Calculations on the (11-20) surface of NbAlMo (space group P3m1) (4.5 Å film) with revPBE yield a work function of 4.00 eV.
With PBE+D3(BJ), we obtain for the NaAlGe(1 0 0) surface (space group P4/nmm) (10.5 Å thick film) a calculated band gap of 0.00 eV.
In the lab, Cu (Fm-3m) shows a mean surface energy of 1.7 J/m² (solid-vapor). Calculations on the Cu(1 1 1) surface (12.3 Å thick film) with PBEsol yield a surface formation energy of 1.62 J/m2.
When bulk YbS (Fm-3m) is measured, the band gap is 1.0 eV (approximate). With SCAN, we obtain for the NaCl-type YbS(0 0 1) surface (17.0 Å thick film) (remark: 4f levels left out) a calculated band gap of 2.21 eV.
Calculations on a neutral missing Al atom (VAl) (site 2 of 4) in InGaAl₄N₆ (space group P3m1) (36 atoms per supercell) with PBEsol yield an average outward displacement of the defect's nearest neighbors of 0.233 angstrom and a largest atomic shift in the host crystal of 0.332 angstrom.
With PBEsol, we obtain for Hf₂Zr₃VN₆ (space group C2) a N(E) within ~0.4 eV of EF of 0.387 states/eV per atom.
With PBEsol, we obtain for MnCoAs (space group P4/nmm) a net spin moment of 1.04 μB/atom.
Calculations on the (101) surface of LiCuS (space group P42/mmc) (12.7 Å film) with HSE06+D4 yield a calculated Eg^dir of 2.167 eV.
With LDA, we obtain for a (100)-oriented slab of NiGe (~8 Å thick, outermost Ge replaced by Si) a mean nearest-neighbour distance of 2.281 angstrom, a height difference Δz between the highest and lowest atoms of 6.697 angstrom and a substituent–host NN distance in the slab of 2.258 angstrom.
Calculations on Li₆AsPO₈ (space group Pm) with PBEsol yield a volume of 10.1 Å3/atom.
With PBE, we obtain for the wurtzite CdSe(112̄0) surface (space group P6₃mc) (6.5 Å thick film) (remark: doubtful: it includes the strain energy of another functional's geometry) a surface formation energy of 0.25 J/m2.
When the (110) surface of InP (F-43m) is measured, the electron affinity is 4.4 eV ((110) face, derived from the photoelectric threshold). With r2SCAN, we obtain for the InP(1 1 0) surface (6.2 Å thick film) an EA of 4.58 eV.
Calculations on Sb on the Te site (SbTe) in Ge₂STe (space group Pm) (at a (001) biaxial strain of -1% (ordered structure's axes), site fraction 1/8) with PBEsol yield a unit-cell edge length a of 4.133 angstrom, a b of 3.924 angstrom, a c-axis length of 5.760 angstrom, an average nearest-neighbor distance at the 6-coordinate dopant site of 2.833 angstrom and a relative change in volume per atom of -0.753 %.
With PET-OMat-S (machine-learned potential), we obtain for Hf2TaNbWC5 (space group Cm) a bulk modulus of 280 GPa.
With PET-OMat-S (machine-learned potential), we obtain for Ge₂BiSbTe₅ (space group Cm) a lowest zone-center optical phonon frequency (negative if imaginary) of -68.78 cm^-1.
With r2SCAN, we obtain for a sheet of CdI2-type FeBr2 (space group P-3m1) (3 layers) a calculated band gap of 0.00 eV.
Calculations on Hf₃ZrSe₈ (space group P3̄m1) with PBE+D3(BJ) yield a unit-cell edge length a of 7.443 angstrom, a c-axis length of 6.067 angstrom, a density of 7.179 g cm⁻³, a mean nearest-neighbour distance of 2.668 angstrom and an average layer-to-layer distance of 6.067 angstrom.
Calculations on the GaBN₂(112̄0) surface (space group P3m1) (5.7 Å thick film) with r2SCAN+rVV10 yield an E_vac − E_VBM of 5.38 eV.
Calculations on Mo on the Ta site (MoTa) in TiTaAl₂ (space group Cmmm) (1 of 9 replaced) with PBEsol yield a ΔE_sub of 0.13 eV.
With LAK, we obtain for an atomically thin sheet of SnHfO₃ (space group R3̄) (thickness 1 layer) an EA of 1.81 eV.
Calculations on a neutral Zn antisite on the Mg site (ZnMg) in MgZnO₂ (space group R3m) (biaxially strained by +3% in the (0001) plane ({111} in cubic notation), cell of 28 atoms, elemental reference states) with PBE yield a defect formation enthalpy ΔHf of 2.38 eV.
Calculations on the Ag₂CuSn(1 0 0) surface (space group Pmn2₁) (6.9 Å thick film) with optB88-vdW yield a N(E) within ~0.2 eV of EF of 0.314 states/eV per atom.
With HSE06@PBE, we obtain for MgCdS₂ (space group P3m1) a calculated band gap of 2.91 eV.
In experiments on bulk GaSe (P63/mmc), the smallest direct gap is 1.97 eV (powder, diffuse reflectance). With HSE06@PBE, we obtain for a sheet of beta-GaSe (space group P63/mmc) (4 layers) a calculated Eg^dir of 1.845 eV.
Calculations on TaNbC₂ (space group P3̄m1) with SevenNet-0 (machine-learned potential) yield a volume of 11.9 Å3/atom.
With PBE, we obtain for TiTaWMo (space group Cmm2) a N(E) within ~0.2 eV of EF of 1.018 states/eV per atom and a mean Fermi speed of 4.109 10⁵ m/s.
Calculations on CuAg₃SO (space group R3m) with PBE yield a formation enthalpy of -0.15 eV/atom.
Calculations on an atomically thin sheet of HfSn₂S₆ with HSEsol yield an E_vac − E_VBM of 7.35 eV.
Calculations on the PtTe(101̄0) surface (space group P6₃/mmc) (11.0 Å thick film) with r2SCAN (remark: doubtful) yield a N(E) within ~0.2 eV of EF of 0.479 states/eV per atom.
With PET-OMAD-S (machine-learned potential), we obtain for the chalcopyrite CuGaSe₂(1 1 0) surface (5.9 Å thick film) a surface formation energy of 0.35 J/m2.
Calculations on the (11-20) surface of CuPt-ordered InGaP2 (space group R3m) (10.0 Å film) with HSE06@PBE yield an E_vac − E_VBM of 5.63 eV.
When the (110) surface of ZnSe (F-43m) is measured, the electron affinity is 4.12 eV ((110) face, photoemission ionisation energy minus band gap). Calculations on the (110) surface of zinc-blende ZnSe (space group F-43m) (9.8 Å film) with revPBE yield an EA of 3.42 eV.